Calculated properties

magnesium europium carbide (Mg5Eu6C) (space group R-3c) by PBE+U → total magnetic moment per atom 3.68 Bohr magnetons per atom
ZrVS2Se2 (space group Pm), +2% uniaxial strain along [001], other dimensions held by LDA → total magnetic moment per atom 0.15 Bohr magnetons per atom
Ce-Au-Sn compound CeAuSn (space group P6_3mc), +1% [0001] uniaxial strain by GGA-PBEsol → total magnetic moment per atom 0.33 Bohr magnetons per atom
manganese iron boride (MnFeB2) (space group P2_1/m), (001)-plane biaxial strain: +0.5% by GGA-PBEsol → total magnetic moment per atom 0.77 Bohr magnetons per atom; vs expt.: unstrained MnFeB2 (alloy, Pnma): saturation moment per atom 0.6816 μB (magnetometry)
strontium cerium tungsten sulfide (Sr2CeWS6) (space group P4/mmm), under 8 GPa by rSCAN (remark: doubtful) → total magnetic moment per atom 0.00 Bohr magnetons per atom
Ti2Nb3CrN6 (space group Cm) by HSE → total magnetic moment per atom 0.15 Bohr magnetons per atom
titanium vanadium oxide (TiV3O6) (space group R3) by HSEsol → total magnetic moment per atom 0.10 Bohr magnetons per atom
lithium mercury vanadium fluoride (LiHgVF6) (space group P-31c) by r²SCAN → total magnetic moment per atom 0.22 Bohr magnetons per atom